## CoIrSe6 in P-1
r²SCAN results
fraction of incident sunlight absorbed by an opaque specimen: 52 %
visible light transmittance of a 10 nm film: 24 %
hyperbolic spectral bandwidth Δ(ħω): 0.00 eV
mean interband ε″ (800–2500 nm): 13

## Y2MgZrO6 (yttrium magnesium zirconium oxide) in P2_1/c, #14
r2SCAN shifted to the HSE06 gap results
refractive index n (λ → ∞): 1.96
clamped-ion dielectric permittivity ε(∞): 3.86
n at 589 nm: 2.00
static electronic birefringence: 0.049
birefringence (λ = 589 nm): 0.052
Abbe value: 46

## RbPuIrO6 (rubidium plutonium iridium oxide) in C2/m, #12
r2SCAN+U results
product of resistivity and electron mean free path along the least favourable axis: 264 ×10⁻¹⁶ Ω m²
transport spin polarisation: 26 %

## Ti2Nb2Mo3 intermetallic in C2/m, #12
r²SCAN results
elastic constant C44: 45.9 GPa
elastic constant C55: 66.0 GPa
elastic constant C66: 75.4 GPa
elastic constant C15: -14.5 GPa
elastic constant C25: -2.1 GPa
elastic constant C35: 15.6 GPa

## TbCuAl intermetallic in P-62m, #189
r²SCAN results
absorptive part of the interband relative permittivity at 0.5 eV: 46
absorptive part of the interband relative permittivity at 0.75 eV: 37
absorptive part of the interband relative permittivity at 1 eV: 33
absorptive part of the interband relative permittivity at 1.25 eV: 25
absorptive part of the interband relative permittivity at 1.5 eV: 26
absorptive part of the interband relative permittivity at 2 eV: 19

## SrSc2Pd3 intermetallic in P4/mmm, #123
r²SCAN results
modulus of rigidity (G): 29.3 GPa
modulus of elasticity in tension: 78.6 GPa
Poisson's coefficient ν: 0.34
density: 6.81 g/cm^3
hydrostatic bulk modulus: 81.6 GPa
universal anisotropy: 0.16

## SrNi3Rh4O12 (strontium nickel rhodium oxide) in Im-3, #204
r2SCAN+U results
nickel site moment: 1.47 μ_B
rhodium site moment: -0.36 μ_B
oxygen site moment: -0.09 μ_B

## Cu3Cr4(PO4)6 in P-1, #2
r2SCAN+U results
average volume per atom: 11 Å^3/atom
experiment: volume 10.67 Å³/atom (diffraction)